AsGe2S5Sb (P3m1)
functional: rev-vdW-DF2
volume: 21.2 Å³/atom

CdSe2Te2Zn3 (Pm), biaxially strained by +1.2% in the (001) plane
functional: SevenNet-0 (machine-learned potential)
volume: 28.3 Å³/atom

O6PbSrZr2 (P4/mmm)
functional: PBE
volume: 14.6 Å³/atom

Pb3Zr2S7 (I4/mmm)
functional: PBE
volume: 25.6 Å³/atom

Co2CuNi2 (R-3m), biaxially strained by +3% in the (0001) plane
functional: PET-OMat-S (machine-learned potential)
volume: 11.5 Å³/atom

Pb4SSeTe2 (Pmm2)
functional: LDA
volume: 28.9 Å³/atom

WO2 (P63/mmc)
functional: r2SCAN+rVV10+SOC
volume: 11.3 Å³/atom
lab value: WO2 (P21/c): volume = 11.09 Å³/atom (diffraction)

Li4O10Si2TiZr (P4mm), biaxially strained by +2.4% in the (001) plane
functional: rigid-ion Morse (force field)
volume: 10.7 Å³/atom

B4Ge (R-3m)
functional: r2SCAN+SOC
volume: 9.7 Å³/atom

ClPW (P-6m2)
functional: PBE+D3(BJ)
volume: 16.9 Å³/atom

CaMgFeH6 (F-43m), +0.75% biaxial strain in the (110) plane
functional: PBEsol
volume: 8.3 Å³/atom

TaMo5N6 (P-6m2)
functional: PET-OMat-S (machine-learned potential)
volume: 10.3 Å³/atom

As2BePb (R3m)
functional: revTPSS
volume: 23.5 Å³/atom

CMo2N4Nb3 (Amm2), biaxially strained by +0.75% in the (001) plane
functional: SevenNet-0 (machine-learned potential)
volume: 11.0 Å³/atom

tetragonal perovskite strontium hafnium oxide
functional: vdW-DF
volume: 14.3 Å³/atom

AuLiTe (Fddd)
functional: MACE-MPA-0 (machine-learned potential)
volume: 26.8 Å³/atom